Calculated properties

HSE predicts that monoclinic Al2As2InSb in Pm has a mean distance between the indium site and the 4 closest atoms of 2.698 Å.
MACE-MPA-0 (machine-learned potential) gives CdRhNiTl in F-43m a B_0 of 120 GPa.
r²SCAN predicts that tetragonal NiV in P4/mmm has a mean density of states in a window of roughly ±0.2 eV centred on E_F of 0.848 states/eV per atom and a mean Fermi velocity ⟨v_F⟩ of 3.845 10⁵ m/s.
r²SCAN gives hexagonal ordered Hf2In0.5Al0.5 in P-6m2 a mean density of states in a window of roughly ±0.2 eV centred on E_F of 0.909 states/eV per atom, a ħω_p (directional average) of 3.668 eV, an in-plane Drude plasma frequency of 3.042 eV, a Drude plasma energy ħω_p along the c axis of 4.674 eV, a direction-averaged ρλ of 13.36 10⁻¹⁶ Ω m² and a resistivity–mean free path product in the basal plane of 18.23 10⁻¹⁶ Ω m².
In experiments on CuCrO2 (delafossite 3R, R-3m), the formation enthalpy is -670.8 kJ/mol (powder, 298 K, third-law analysis of literature emf data with measured heat capacity). GGA-PBEsol predicts that CuCrO2 in Cmcm has a formation energy per atom of -1.44 eV per atom.
GGA-PBEsol predicts that rhombohedral BaBrNSr in R-3m has an electron effective mass of 0.55 m0.
GGA-PBEsol predicts that monoclinic BiLaNa2S3Te in Pm has a calculated bandgap energy of 1.79 eV.
LAK gives tetragonal NbPd4 in I4/m ((001) in-plane biaxial strain of -1%) a calculated bandgap energy of 0.00 eV.
r²SCAN gives hexagonal AgMgSb in P6_3mc a mean density of states in a window of roughly ±0.2 eV centred on E_F of 0.105 states/eV per atom.
r²SCAN gives monoclinic GaIn3N2Sb2 in C2/m a mean density of states in a window of roughly ±0.2 eV centred on E_F of 0.191 states/eV per atom.
RS-DDH gives tetragonal O4SiSr2 in I4/mmm a calculated bandgap energy of 6.59 eV.
r²SCAN gives hexagonal KLaO2 in P6_3/mmc an electron effective mass of 0.99 m0.